DFT results

According to WC, the (11-20) Ag6Cu surface in R-3m (5.7 Å thick film) (remark: doubtful: it includes the strain energy of another functional's geometry) has a surface formation energy of 1.41 J/m^2. According to HSE, Ir at the In position in orthorhombic InVO4 (1 of 6 replaced) has a substitution energy E_sub of 2.76 eV. Measurements on undoped GeBi4Te7 (P-3m1) find a band gap of 0.21 eV (powder, temperature dependence of resistivity in the intrinsic region). At the rVV10 level, Er at the Bi position (site 2 of 2) in GeBi4Te7 in P-3m1 (1 of 12 replaced) shows a calculated width of the largest electronic gap close to E_F of 0.498 eV and a calculated occupied-unoccupied gap of 0.000 eV. According to vdW-DF2, Sn at the Sb position in Ti4AuSbN2 in P-6m2 (1 of 4 replaced) has a density of states within about 0.4 eV of the Fermi energy of 0.747 states/eV per atom. At the BEEF-vdW level, Hf5Bi4 in I4/m shows a density of states within about 0.2 eV of the Fermi energy of 1.008 states/eV per atom. At the r²SCAN level, a neutral Pt-site vacancy (site 3 of 3) in Fe6Pt5Ni in Immm (36-atom host supercell, chemical potentials taken from the elemental phases) (remark: doubtful: it includes the strain energy of another functional's geometry) shows a defect formation enthalpy ΔH_f of 2.04 eV. At the PET-OMat-S (machine-learned potential) level, CoAgAl2 in I-4m2 (remark: without LO-TO splitting) shows an ω_max(Γ) of 335 1/cm. According to HISS+SOC, Te substituting for S (next to 2 Hf and 1 Zr) in a sheet of HfZrS2Se2 (1 in 12) (remark: doubtful) has a CBM depth below vacuum of 4.85 eV.